According to PBE, Zr2Mo2InTe8 in Imm2 (+0.5% biaxial strain in the (001) plane) has a longest distance from Mo to its first shell of neighbours of 3.289 Å and a strain normal to the (001) plane of -0.443 %.
At the PBE level, rhombohedral ordered Ge0.2Si0.8C in R3m shows a computed smallest direct gap of 3.097 eV.
According to PBEsol, trigonal Pb5SiC2 in P3m1 (-1.5% biaxial strain parallel to (0001)) has a volume of 22.3 Å³ per atom.
According to HSE06@PBE, orthorhombic ordered Hf0.25Zr0.75Se2 in Amm2 has a computed band gap of 1.27 eV.
At the r²SCAN level, SiGeO4 in P21 (remark: doubtful) shows a hole mass (harmonic mean over directions) of 3.562 m_e.
At the PET-MAD-S 1.6 (machine-learned potential) level, hexagonal ordered Ta0.5Nb0.5P in P-6 (remark: without LO-TO splitting) shows a highest zone-center phonon frequency of 418 cm⁻¹.
According to r²SCAN, γ-TiH in P42/mmc has a lattice constant a of 2.950 Å, a lattice constant c of 4.563 Å, a density of 4.088 g/cm³, a mean distance to the nearest neighbour of 1.865 Å, a shortest distance from Ti to its first shell of neighbours of 1.865 Å and a longest distance from Ti to its first shell of neighbours of 1.865 Å.
According to rev-vdW-DF2, tetragonal ZnPbS2 in P4/nmm (pressure: 2 GPa) has a volume of 23.6 Å³ per atom.
At the PBEsol level, Mg2SSe in P-4m2 (-1.6% uniaxial strain along [001]) shows a computed smallest direct gap of 2.736 eV.
According to PBEsol, monoclinic ZnSiO3 in C2/m (-1.5% axial strain in the [010] direction) has a volume of 9.4 Å³ per atom. Experiment gives unstrained ZnSiO3 (C2/c) a volume of 11.05 Å³/atom (diffraction).
At the PBEsol level, tetragonal ordered Hf0.25Zr0.75O2 in P-42m shows a lowest optical phonon at the zone centre (negative if imaginary) of 98.52 cm⁻¹, a mean electronic relative permittivity of 5.482, a long-wavelength refractive index (mean over directions) of 2.341 and a birefringence (extraordinary less ordinary index) of -0.120.
According to PBE, orthorhombic ordered PtGe0.5Si0.5 in Pmc2_1 (sheared by +3% between the [100] and [001] axes) has a mean distance to the nearest neighbour of 2.443 Å, a shortest distance from Si to its first shell of neighbours of 2.404 Å and a longest distance from Si to its first shell of neighbours of 3.015 Å.
At the PBE+D3 level, trigonal CdZn5S5Se in P3m1 shows a lowest optical phonon at the zone centre (negative if imaginary) of 31.28 cm⁻¹.
At the PET-OMAD-S (machine-learned potential) level, orthorhombic TaTi2VSi4 in Pmm2 (remark: doubtful: it relaxed to a cell whose proportions differ from the given one's by over 8%) shows a volume of 14.4 Å³ per atom.
According to PET-OMAD-S (machine-learned potential), monoclinic Pt2CuAl5 in Pm (biaxially strained by +3% in the (010) plane, cell otherwise fixed) (remark: doubtful: it relaxed to a cell whose proportions differ from the given one's by over 8%) has an energy relative to the unstrained cell of 22.01 meV/atom and a mean in-plane stress, positive in tension of 7.481 GPa.
According to PBE, rhombohedral HfSi6C7 in R3m has a mean electron effective mass of 1.20 electron masses.
According to PBEsol, rhombohedral LaSb5O12 in R-3m (remark: doubtful) has a hole mass (harmonic mean over directions) of 1.624 m_e.
According to SevenNet-0 (machine-learned potential), rhombohedral CdPbSSe in R3m has a volume of 25.2 Å³ per atom.
At the PET-MAD-S 1.6 (machine-learned potential) level, Pb6C5Ge in R3 shows a bulk modulus of 70 GPa.
At the r²SCAN level, cubic Ba2AlTaO6 in Fm-3m shows an elastic Debye temperature of 528.8 K.
According to MACE-MPA-0 (machine-learned potential), cubic K2ReBr6 in Fm-3m (-1% biaxial strain in the (111) plane) (remark: not the ground state) has an energy relative to the unstrained cell of 0.438 meV/atom and a mean in-plane stress, positive in tension of -0.212 GPa.
According to LDA, monoclinic ordered In0.25Ga0.75P in Cm has a mean electron effective mass of 0.10 electron masses.
According to LDA, Sn3SSeTe in P3m1 has a volume of 26.6 Å³ per atom.
At the r²SCAN level, orthorhombic PbSi4CGe4 in Imm2 (+1% biaxial strain parallel to (001)) shows a lattice constant a of 3.816 Å, a lattice constant b of 3.954 Å, a lattice constant c of 27.60 Å, a density of 4.961 g/cm³, a mean distance to the nearest neighbour of 2.323 Å and a shortest distance from C to its first shell of neighbours of 2.091 Å.
According to PBEsol+U, trigonal ordered Hg0.25Zn0.75Se0.5Te0.5 in P3m1 (biaxially strained by +3% in the (0001) plane, cell otherwise fixed) has an energy relative to the unstrained cell of 15.41 meV/atom and a mean in-plane stress, positive in tension of 3.003 GPa.
According to PBEsol, rhombohedral ordered CdGa0.5In1.5O4 in R-3m has a formation energy of -1.57 eV per atom.
At the LDA level, trigonal MgPbSe2 in P3m1 shows a formation energy of -0.71 eV per atom.
At the SevenNet-l3i5 (machine-learned potential) level, monoclinic YScIn2N4 in Cm shows an energy relative to the C2/m order of 23.42 meV/atom.
According to PET-OMat-S (machine-learned potential), PtNiGe2 in Pmn21 (+3.6% shear strain between [010] and [001]) has an energy relative to the unstrained cell of 4.908 meV/atom and a shear stress of 2.823 GPa.
At the PBEsol level, 24R-SiC (-0.5% biaxial strain parallel to (0001)) shows a volume of 10.3 Å³ per atom. In the lab, unstrained SiC (24-layer polytype, R3m) shows a volume of 10.37 Å³/atom (diffraction).
At the r2SCAN+rVV10 level, Ru4GeSi3 in R3 (remark: doubtful: the gap is so narrow that the bands may be inverted) shows a hole mass (harmonic mean over directions) of 1.327 m_e.
According to LDA, monoclinic NiP2 (-0.8% biaxial strain parallel to (100)) (remark: without LO-TO splitting) has a highest zone-center phonon frequency of 489 cm⁻¹.